DFT (PBE) gives GaSc₂N₃ (space group #164) a lowest optical phonon at the zone centre (negative if imaginary) of 108.7 cm⁻¹.
DFT (PBE) predicts that Mo₂Ni₉Ga₃ (space group #164) has a net moment of 0.00 μB per atom.
DFT (PBE) gives Sr₂ZrPbO₆ (space group #25) (remark: doubtful) a hole mass (harmonic mean over directions) of 2.362 m_e.
DFT (PBEsol) predicts that RuTaCN (space group #186) has a density of states within about 0.2 eV of the Fermi level of 0.636 states/eV per atom.
PBEsol+D3 gives ordered Ga₀.₅Al₀.₅P (space group #8) (-1.2% uniaxial strain along [010]) (remark: doubtful: the k-points may have missed a band edge, or a crossing of bands) a mean electron mass of 0.34 electron masses.
DFT (PBE) gives CoNiSi₄ (space group #12) a density of states within about 0.4 eV of the Fermi level of 0.199 states/eV per atom.
r2SCAN meta-GGA gives GaBNP (space group #187) a calculated band gap of 0.44 eV.
In the lab, ZnO (P63mc) shows an electron mass of 0.3 m_e. GLLB-SC gives BCT-zinc(II) oxide a mean electron mass of 0.25 electron masses.